DFT results

Task: estimate the r2SCAN meta-GGA result for calcium rhenium oxide (Ca11Re4O24) (I4_1, tetragonal).
Answer: calculated band gap 0.00 eV

Task: estimate the r2SCAN meta-GGA result for palladium zinc antimonide (Pd6Zn5Sb) (Cmmm, orthorhombic).
Answer: calculated band gap 0.00 eV

Q: What does HSE06 hybrid DFT give for chromium telluride (Cr5Te8) (P-3m1, trigonal)?
A: The calculated band gap is 0.00 eV.

Task: estimate the HSE06 hybrid DFT result for Na3Li5Br8 (R-3m).
Answer: calculated band gap 5.79 eV

Task: estimate the r2SCAN meta-GGA result for the Pd-Au-Ga compound PdAuGa (P-62m, hexagonal).
Answer: calculated band gap 0.00 eV

Q: What does GW (G0W0 from r²SCAN) give for B1 AlN?
A: The calculated band gap is 6.89 eV.
Measurements on AlN (hexagonal, P63mc) find a band gap of 6.28 eV (0 K).

Q: What does HSE06 hybrid DFT give for AlAsS4 (P-42c, tetragonal)?
A: The calculated band gap is 3.08 eV.

Q: What does r²SCAN+rVV10 give for potassium cerium uranium sulfide (K4CeU3S8) (R-3m, rhombohedral)?
A: The calculated band gap is 0.00 eV.

Q: What does HSE06 hybrid DFT give for silver vanadium sulfide (AgV4S8) (C2/m, monoclinic)?
A: The calculated band gap is 0.05 eV.

Task: estimate the HSE06 hybrid DFT result for thallium silver manganese bromide (TlAgMn2Br8) (P-3, trigonal).
Answer: calculated band gap 0.20 eV

Task: estimate the r²SCAN+U result for manganese neptunium oxide (MnNpO4) (Cmmm, orthorhombic).
Answer: calculated band gap 0.00 eV

Task: estimate the HSE06 hybrid DFT result for gallium zirconium sulfide (GaZrS) (P4/nmm, tetragonal).
Answer: calculated band gap 0.00 eV

Q: What does HSE06 hybrid DFT give for sodium indium molybdenum fluoride (Na2InMoF8) (Cmmm, orthorhombic)?
A: The calculated band gap is 3.08 eV.

Q: What does HSE06 hybrid DFT give for MgAs2Te4 (R-3m, rhombohedral)?
A: The calculated band gap is 1.00 eV.

Q: What does r²SCAN+rVV10 give for thallium tin sulfide (Tl4Sn5S12) (P-1, triclinic)?
A: The calculated band gap is 1.53 eV.
Measurements on it find a band gap of 1.51 eV.

Task: estimate the HSE06 hybrid DFT result for C11H7ClFN3O (Cc, monoclinic).
Answer: calculated band gap 3.30 eV

Task: estimate the r2SCAN meta-GGA result for the Y-Pt-Au-Zn compound YPtAuZn (R3m, rhombohedral).
Answer: calculated band gap 0.00 eV

Task: estimate the HSE06 hybrid DFT result for the Fe-Ni-Ir compound Fe2Ni3Ir2 (C2/m, monoclinic).
Answer: calculated band gap 0.00 eV

Q: What does HSE06 hybrid DFT give for tin oxide (SnO) (I4/m, tetragonal)?
A: The calculated band gap is 1.62 eV.
Experiment gives SnO (P4/nmm) a band gap of 0.7 eV.

Task: estimate the HSE06 hybrid DFT result for sodium zinc molybdenum fluoride (NaZnMoF6) (P-31c, trigonal).
Answer: calculated band gap 4.23 eV

Task: estimate the HSE06 hybrid DFT result for tantalum molybdenum selenide (Ta4MoSe10) (Cm, monoclinic).
Answer: calculated band gap 0.00 eV

Task: estimate the HSE06 hybrid DFT result for CsAg3ZrSe4 (P-43m).
Answer: calculated band gap 2.09 eV

Q: What does r2SCAN meta-GGA give for the Mn-Fe-Ni compound MnFe2Ni9 (P4/mmm, tetragonal)?
A: The calculated band gap is 0.00 eV.

Task: estimate the HSE06 hybrid DFT result for C13HF9N2 (P-1, triclinic).
Answer: calculated band gap 3.99 eV

Q: What does HSE06 hybrid DFT give for cesium rhodium oxide (Cs2RhO3) (Cmcm, orthorhombic)?
A: The calculated band gap is 2.08 eV.

Q: What does HSE06 hybrid DFT give for Ra2AcSbO6 (R-3, rhombohedral)?
A: The calculated band gap is 5.04 eV.

Task: estimate the r²SCAN+rVV10 result for Rb4H3Cl (Cmmm, orthorhombic).
Answer: calculated band gap 3.59 eV

Q: What does HSE06 hybrid DFT give for C9H11N3O2S (Cc, monoclinic)?
A: The calculated band gap is 3.33 eV.

Q: What does HSE06 hybrid DFT give for δ′-SrSiO3?
A: The calculated band gap is 6.51 eV.

Task: estimate the HSE06 hybrid DFT result for InSbO4 (Cmmm, orthorhombic).
Answer: calculated band gap 2.49 eV

Task: estimate the r²SCAN+rVV10 result for cesium samarium terbium telluride (Cs3Sm2TbTe6) (C2/m, monoclinic) (remark: 4f levels left out).
Answer: calculated band gap 1.49 eV

Task: estimate the HSE06 hybrid DFT result for Na5IBr4 (I4/mmm, tetragonal).
Answer: calculated band gap 4.96 eV